Computed values

Crystal	Space group	System	Method	Calculated direct gap E_g,dir [eV]	measured
Ba₂O₆SnZr	#225	-0.75% [111] uniaxial strain	DFT (PBE)	3.843	unstrained BaZr0.5Sn0.5O3 (alloy, Pm-3m): band gap = 4.2 eV (UV-vis diffuse reflectance at room temperature)